In experiments on Ga0.5In0.5P (alloy, F-43m), the band gap is 1.85 eV (direct). Calculations on trigonal InGaP$_2$ [No. 156] with GW (G0W0@PBE) yield a computed E$_{gap}$ of 1.3 eV.
Calculations on monoclinic CoNi$_3$Si$_4$ [No. 6] (P = 8 GPa) with rVV10 yield an electronic DOS in a window of about ±0.2 eV centered on the Fermi energy of 0.282 states/eV per atom.
With PBE+U, we obtain for orthorhombic Rb$_2$VW$_5$O$_{18}$ [No. 65] an a-axis lattice constant of 7.499 angstrom, a unit-cell parameter b of 12.93 angstrom and a length of lattice vector c of 7.736 angstrom.
With DFT (PBE), we obtain for rhombohedral LiMn$_3$Fe$_2$O$_8$ [No. 160] an electronic DOS in a window of about ±0.4 eV centered on the Fermi energy of 0.522 states/eV per atom, a spin polarization near the Fermi level of -95.05 % and a largest on-site spin moment of 3.110 Bohr magnetons.
As measured, unstrained SiC (cubic 3C zincblende, F-43m) has a band gap of 2.4 eV. Calculations on 3C-SiC [F-43m] (+0.5% biaxial strain in the (001) plane) with PBE0 yield a computed E$_{gap}$ of 2.9 eV.
Calculations on cubic Cs$_3$LaBr$_6$ [No. 225] (same cell size and shape as Cs$_3$YBr$_6$) with r2SCAN meta-GGA yield a CBM effective mass of 0.44 m₀.
Experimentally, Zr3N4 (cubic Th3P4 type, I-43d) has a band gap of 1.6 eV (direct; spectroscopy combined with theory, soft X-ray spectroscopy). With HSE06 hybrid DFT, we obtain for cubic Zr$_3$N$_4$ [No. 227] a computed lowest direct band-gap energy E$_{dir}$ of 1.775 eV.
Calculations on tetragonal CeRuPO [No. 129] (P = 5 GPa) with DFT (PBEsol) yield a largest on-site spin moment of 0.311 Bohr magnetons.
Calculations on hexagonal SiGe [No. 187] (ε$_{biax}$ = -1% in the (10$\bar{1}$0) plane) with MS2 yield an atomic volume of 21 Å³/atom.
Experiment gives Co (Fm-3m) a Young's modulus of 199.7 GPa (β (fcc), 298 K) and a C44 of 92 GPa (298 K). Experiment gives Co (ε, hexagonal, P63/mmc) a shear modulus of 76 GPa. Calculations on Co [Fm-3m] with DFT (PBEsol) yield an electronic DOS g(E$_F$) of 1.185 states/eV per atom, a mean Fermi velocity ⟨v$_F$⟩ of 3.748 10⁵ m/s, a spin polarization near the Fermi level of -74.70 %, a Voigt–Reuss–Hill shear modulus of 116.9 GPa, an E$_{VRH}$ of 302.2 GPa and a single-crystal elastic constant C44 of 167.1 GPa.
Calculations on monoclinic Sn$_2$CO$_6$ [No. 5] with PBE+rVV10L (remark: doubtful: it relaxed to a cell whose proportions differ from the given one's by over 8%) yield a CBM effective mass of 0.33 m₀.
With MACE-MPA-0 (machine-learned potential), we obtain for tetragonal CoNiAl$_4$ [No. 129] a single-crystal elastic constant C44 of 48.80 GPa.
With HSE06 hybrid DFT, we obtain for tetragonal GeSc$_2$Se$_2$Te$_2$ [No. 119] a computed E$_{gap}$ of 1.0 eV.
Calculations on cubic Fe$_5$CdO$_8$ [No. 216] with SevenNet-l3i5 (machine-learned potential) (remark: without LO-TO splitting) yield a maximum zone-center phonon frequency (no LO-TO splitting) of 638 1/cm.
With DFT (PBEsol), we obtain for tetragonal Fe$_6$CoPtNi$_2$ [No. 99] a density ρ of 10.19 g/cm^3, a ⟨d$_{NN}$⟩ of 2.462 angstrom, an a-axis lattice constant of 2.666 angstrom, a length of lattice vector c of 16.20 angstrom and an avg. NN distance at the Pt site (12 neighbors) of 2.656 angstrom.
Measurements on Ba2BiTaO6 (R-3) find a band gap of 3.2 eV (film, 40 nm, optical absorption). With r2SCAN meta-GGA, we obtain for rhombohedral double perovskite Ba$_2$BiTaO$_6$ (ε$_{biax}$ = +2% in the (0001) plane) a computed E$_{gap}$ of 2.9 eV.